DFT results

crystal  symmetry  system  functional  remark  result  expt.
Hf2Nb2Mo2C5  Cm  -  SevenNet-0 (machine-learned potential)  -  formation energy -0.57 eV/atom  -
(100)-oriented YCo2Ge2 surface  I4/mmm  thickness t = 3.9 Å  PBEsol  -  mean distance to the nearest neighbour 2.388 Å; distance between the film's outermost nuclei 2.776 Å; shortest distance between two atoms 2.328 Å  -
In2TeSe  Pmn21  -  TPSS  -  electron effective mass 0.20 m_e  -
ordered LiTa0.5Nb0.5N2  C2/m  -  LDA  -  shortest distance between two atoms 2.076 Å  -
ordered In0.5Al1.5O3  R3  -  PBE  -  hole mass (harmonic mean over directions) 2.125 m_e  -
HgZrS3  R-3c  -  MACE-MPA-0 (machine-learned potential)  -  volume 23.4 Å³/atom  -
(001)-oriented CoAl6 surface  C2/m  thickness t = 6.3 Å  optB88-vdW  -  work function 4.24 eV  -
NiWO4  P2/c  (001) surface, 4.9 Å film  SevenNet-l3i5 (machine-learned potential)  -  surface energy 1.09 J/m2  -
NbWSe4  P-6m2  V_Se^{×} (next to 3 W), relative to the pure elements, supercell of 24 atoms  LDA  doubtful: it includes the strain energy of another functional's geometry  formation energy 4.01 eV  -
wurtzite ZnO  P63mc  (10-10) surface, 8.4 Å film  LDA  -  ionization potential 6.17 eV  ionisation energy 7.82 eV ((10-10) face)
PbSn3O4  Amm2  -  PET-OMat-S+D3(BJ) (machine-learned potential)  -  volume 17.7 Å³/atom  -
ordered GeTe0.25S0.75  Pm-3m  -  PBE  -  bulk modulus 59 GPa  -